Simulation summary

* CdGeTeO6 (P312), neutral Cd interstitial, 27-atom cell: r2SCAN0 (remark: doubtful) theoretical widest gap near the Fermi level 2.500 eV
* orthorhombic GaMg2PN4 (Pmn21), substitutional As on the N site (site 3 of 3), 1 in 16: r2SCAN theoretical widest gap near the Fermi level 2.654 eV, theoretical gap between filled and empty levels 2.654 eV
* hexagonal MnKCO3F (P-6c2), neutral vacancy on the O sublattice, 42-atom cell: HSE06 (remark: not the ground state) theoretical widest gap near the Fermi level 3.934 eV, theoretical gap between filled and empty levels 3.934 eV, net spin moment of the cell 30 μB, largest spin moment on one atom 4.413 μB
* zeta-V2O5 (C2/m), neutral H at an interstitial site, 42-atom cell: HSE06 (remark: doubtful) theoretical widest gap near the Fermi level 1.577 eV [observed: undoped V2O5 (Pmmn): optical gap = 2.31 eV (powder, diffuse reflectance)]
* triclinic Ga2MnS2Se2 (P1), substitutional In on the Ga site (site 2 of 2), 1 in 10: PBEsol theoretical widest gap near the Fermi level 0.756 eV, theoretical gap between filled and empty levels 0.756 eV
* rhombohedral FeLiC2O6 (R-3), substitutional H on the O site, 1 in 24: PBEsol (remark: not the ground state) theoretical widest gap near the Fermi level 0.588 eV, theoretical gap between filled and empty levels 0.000 eV
* SnGe5Si8 (Imm2), C substituting for Ge (site 3 of 5), 1 in 10: r2SCANh theoretical widest gap near the Fermi level 0.823 eV, theoretical gap between filled and empty levels 0.823 eV
* monoclinic Sn3Ge2SiN8 (Cm), neutral Ge on the Sn site (4-fold site), 28-atom cell: r2SCAN theoretical widest gap near the Fermi level 1.030 eV, theoretical gap between filled and empty levels 1.030 eV
* Ga7AlAs8 (Fmm2), In substituting for Ga (site 2 of 3), 1 in 14: PBEsol+D3 theoretical widest gap near the Fermi level 0.552 eV, theoretical gap between filled and empty levels 0.552 eV
* tetragonal AlGaSc2N4 (I-4): LDA theoretical widest gap near the Fermi level 2.686 eV, theoretical gap between filled and empty levels 2.686 eV
* orthorhombic AlInCu2O4 (Imm2), substitutional Zn on the In site, 1 in 4: r2SCAN+rVV10 theoretical widest gap near the Fermi level 1.291 eV, theoretical gap between filled and empty levels 0.000 eV
* trigonal ZnCd2SSe2 (P3m1): rev-vdW-DF2 theoretical widest gap near the Fermi level 0.581 eV, theoretical gap between filled and empty levels 0.581 eV
* CsIO3 (Pmn21), Ti substituting for I, 1 in 6: HSE06 theoretical widest gap near the Fermi level 2.971 eV, theoretical gap between filled and empty levels 2.971 eV, net spin moment of the cell 1 μB, largest spin moment on one atom 0.574 μB [observed: undoped CsIO3 (R3m): band gap = 4.2 eV (powder)]
* Li2SrSe2 (P-3m1): WC theoretical widest gap near the Fermi level 2.842 eV, theoretical gap between filled and empty levels 2.842 eV
* triclinic ZnRb2P2Se6 (P-1), substitutional Sb on the Se site (site 5 of 6), 1 in 24: HISS (remark: doubtful) theoretical widest gap near the Fermi level 1.662 eV
* gillardite (H6Cu3NiO6Cl2), neutral vacancy on the O sublattice, 36-atom cell: HSE06 (remark: doubtful) theoretical widest gap near the Fermi level 1.575 eV